First-principles data

Crystal & Symmetry & Theory & Remark & Calculated energy gap [eV] & expt. \\
\hline
Ba3Y2OsO9 & P-3m1 & DFT (r2SCAN) & - & 0.00 & - \\
V₅WRu₄ & P4/mmm & DFT (r2SCAN) & - & 0.00 & - \\
SnHPO4 & P21/c & r2SCAN+rVV10 & - & 3.71 & - \\
PuFeH₅ & Immm & hybrid DFT (HSE06) & - & 1.63 & - \\
TlBiS2 & R-3m & hybrid DFT (HSE06) & - & 0.83 & band gap = 0.4 eV \\
CoIrSi & Pnma & hybrid DFT (HSE06) & - & 0.00 & - \\
Ca₄AsP₂ & I-42d & hybrid DFT (HSE06) & - & 0.00 & - \\
Ca₂GaTaO₆ & C2/m & hybrid DFT (HSE06) & - & 5.71 & - \\
BaReF₈ & P4/nmm & hybrid DFT (HSE06) & - & 3.31 & - \\
RuIrTe4 & P21/c & hybrid DFT (HSE06) & - & 0.00 & - \\
K₂TlUS₄ & P2/m & hybrid DFT (HSE06) & - & 1.59 & - \\
ZrIrPd₂ & P4/mmm & DFT (r2SCAN) & - & 0.00 & - \\
C3H10Cd2N2Se2 & Cmc21 & r2SCAN+rVV10 & - & 2.77 & - \\
K4AgCl6 & P4/mnc & r2SCAN+rVV10 & - & 0.30 & - \\
Na₃NiIn₂O₆ & C2/m & hybrid DFT (HSE06) & - & 2.11 & - \\
Sc₈Cu₂Au & C2/m & DFT (r2SCAN) & - & 0.00 & - \\
Ba7SnBi2O2 & I4/mmm & hybrid DFT (HSE06) & - & 0.17 & - \\
CuCrF5 & C2/m & hybrid DFT (HSE06) & - & 4.26 & - \\
rock-salt MnTe & Fm-3m & GW (G0W0 from r2SCAN) & - & 1.00 & MnTe (P63/mmc): band gap = 1.27 eV \\
RbCuMnBr6 & C2 & hybrid DFT (HSE06) & - & 1.30 & - \\
K3NpF8 & I4/mmm & r2SCAN+U & - & 1.61 & - \\
Cd₂PdNpO₆ & C2/m & hybrid DFT (HSE06) & - & 2.37 & - \\
C₇H₃Li₂NO₄ & C2/c & r2SCAN+rVV10 & - & 3.47 & - \\
Ag₆(BO₄)(SO₄) & I4₁/amd & hybrid DFT (HSE06) & - & 0.00 & - \\
TlSnF₇ & P2₁/c & hybrid DFT (HSE06) & - & 4.19 & - \\
C₉H₁₂N₂O₃ & P-1 & hybrid DFT (HSE06) & - & 4.52 & - \\
CsCu₂F₅ & P2₁/c & hybrid DFT (HSE06) & - & 4.54 & - \\
Mg(VO)2(PO4)2 & C2/m & hybrid DFT (HSE06) & - & 3.83 & - \\
K₂Dy₂NpSe₆ & C2/m & hybrid DFT (HSE06) & 4f levels left out & 2.43 & - \\
Rb2TiSb2Se6 & C2/m & hybrid DFT (HSE06) & - & 1.03 & - \\
LaInBr & R-3m & r2SCAN+rVV10 & - & 0.18 & - \\
Cu₂Ga₂Se₃S & C2 & hybrid DFT (HSE06) & - & 1.54 & CuGaS0.5Se1.5 (alloy, I-42d): band gap = 1.87 eV (experimental value quoted from Samanta) \\